Simulation summary

N12 predicts that Sn3Ge3Pb4 (R3m) has a volume per atom of 34 Å^3/atom.
r2SCAN predicts that LaAg4 (I4/mmm) has a density of electronic states g(E) within roughly 0.4 eV on either side of the Fermi level of 0.420 states/eV per atom and a maximum zone-centre vibrational frequency of the computational cell of 193.5 cm-1.
PBEsol gives Mg3ZrTi2Pd6 (Immm) a density of electronic states g(E) within roughly 0.4 eV on either side of the Fermi level of 0.781 states/eV per atom, a maximum zone-centre vibrational frequency of the computational cell of 301.4 cm-1 and an energy relative to the composition-weighted average of MgZrPd2 and MgTiPd2 in their Fm-3m forms of 3.302 meV per atom.
LDA predicts that FeSi (Pm-3m) (remark: doubtful: the average over energy may be far from the value at the Fermi level itself, and can even change the other way) has a density of electronic states g(E) within roughly 0.4 eV on either side of the Fermi level of 0.477 states/eV per atom.
AM05 gives Ga4As2BiP (I-4) ((110) biaxial strain, ε = +1.6%) a volume per atom of 25 Å^3/atom.
PBEsol gives LiBa2CuBi2 (P-6m2) (remark: without LO-TO splitting) a top zone-centre optical mode of 355 cm-1.
r2SCAN gives NaBi2TaO6 (R3) ((10-10) biaxial strain, ε = -3%) (remark: without LO-TO splitting) a top zone-centre optical mode of 738 cm-1.
WC predicts that zincblende MgSe (under biaxial strain of +3% in the (110) plane, other dimensions fixed) has a computed smallest direct gap of 2.155 eV. Experiment gives unstrained MgSe (zincblende, F-43m) a band gap of 4.0 eV.
PBEsol predicts that Sc2HfZn (P4/mmm) has a Debye temperature (elastic) of 306.3 K.
PET-OMAD-S (machine-learned potential) predicts that Ti3MoAl4 (C2/m) has a GH of 60.75 GPa, a VRH-averaged elastic modulus E of 157.3 GPa, a Hill-averaged Poisson ratio of 0.294, a longitudinal sound velocity vl (polycrystalline) of 6.673 km/s, a polycrystalline transverse sound velocity of 3.602 km/s and a Debye temperature (elastic) of 481.1 K.
PBEsol gives primitive mixed CuAu Cu2ZnSnSe4 a ΔEf of -0.4 eV per atom. Experiment gives Cu2ZnSnSe4 (I-4) a formation enthalpy of -392 kJ/mol, or -0.5079 eV/atom (calorimetry of direct synthesis from the elements).
HSE06 gives AuBiAs (P3m1) a density of electronic states g(E) within roughly 0.2 eV on either side of the Fermi level of 0.453 states/eV per atom and an avg. Fermi velocity vF of 9.195 10⁵ m/s.